First-principles data

r²SCAN+rVV10 gives BiAl3Te3 (C2221) an energy of formation of -0.36 eV/atom.
r2SCAN gives hexagonal LaAl3 (lanthanum trialuminide) (P-62m) an energy of formation of -0.45 eV/atom. Experimentally, LaAl3 (P63/mmc) has a formation enthalpy of -176 kJ/mol (powder, direct calorimetry).
r2SCAN gives tetragonal As2 Mn2 Ni1 (P-4m2) an energy of formation of -0.41 eV/atom.
r2SCAN predicts that BaTiAs2 (P4/nmm) has an energy of formation of -1.21 eV/atom.
r2SCAN gives orthorhombic Mg1 Ta1 (Cmme) an energy of formation of 0.07 eV/atom.
r²SCAN+rVV10 gives tetragonal Al1 Mn1 Sc1 (P4/nmm) an energy of formation of -0.27 eV/atom.
r2SCAN predicts that monoclinic Mg1 Mo1 O1 (Cm) (no spin) has an energy of formation of -1.81 eV/atom.
r2SCAN predicts that monoclinic B6 C8 Mg3 (P2_1) has an energy of formation of -0.17 eV/atom.
r2SCAN gives hexagonal Al1 C2 Cr3 (P6_3/mmc) an energy of formation of -0.06 eV/atom.
r2SCAN gives tetragonal Hf3 Mn1 V8 (P-4m2) an energy of formation of 0.05 eV/atom.
r²SCAN+U gives orthorhombic Cu1 O3 Y1 (Pnma) an energy of formation of -2.29 eV/atom.
r2SCAN predicts that orthorhombic Ag3 Ba3 V4 (Pmma) has an energy of formation of -0.07 eV/atom.